First-principles data

DFT-r2SCAN run on AgAlGeSe2S2 (space group C2) (remark: doubtful) finished: harmonic average of the effective mass of holes over crystal directions = 1.185 m_0
DFT-r2SCAN run on InCsTe2 (space group I-4m2) finished: harmonic average of the effective mass of holes over crystal directions = 0.859 m_0
DFT (LDA) run on Mo (space group Im-3m), +1% uniaxial strain along [110] finished: density of electronic states g(E) within roughly 0.2 eV on either side of the Fermi level = 0.628 states/eV per atom, mean Fermi speed = 8.120 10⁵ m/s, Drude ħω_p (rms average over x, y and z) = 9.015 eV, product of resistivity and electron mean free path, averaged over directions = 5.728 10⁻¹⁶ Ω m², strain energy Es = 1.467 meV per atom, uniaxial normal stress (compression negative) = 3.192 GPa; vs measured: Mo (Im-3m): product of resistivity and mean free path 6.2 10⁻¹⁶ Ω m² (film, 295 K, by Fuchs' model, Fuchs-Sondheimer fit of resistivity against thickness); unstrained Mo (Im-3m): plasma energy 7.2 eV (295 K, Drude fit)
MACE-MPA-0+D3(BJ) (machine-learned potential) run on IrNaRbCsCl6 (space group F-43m) finished: bulk modulus B0 = 26 GPa
PET-OMat-S (machine-learned potential) run on W2TaMo3 (space group P4mm) finished: C44 = 98.50 GPa, Voigt-Reuss-Hill Poisson ratio ν_VRH = 0.310, longitudinal sound velocity vl (polycrystalline) = 5.338 km/s, polycrystalline transverse sound velocity = 2.800 km/s, Debye temperature from elastic constants = 368.0 K
HLE17 run on alpha-cristobalite GeO2 finished: calculated lowest direct band-gap energy E_dir = 4.259 eV; vs measured: GeO2 (rutile, P42/mnm): band gap 4.68 eV
DFT-PBEsol run on Lu2Cu2STe3 (space group C2), on the lattice of Cu2In2STe3 finished: lowest q = 0 optical phonon frequency ν_opt (minus sign if imaginary) = 15.86 cm-1
DFT-PBEsol run on Al2Y (space group P6/mmm), +2% biaxial strain in the (0001) plane, other dimensions held finished: lowest q = 0 optical phonon frequency ν_opt (minus sign if imaginary) = 151.7 cm-1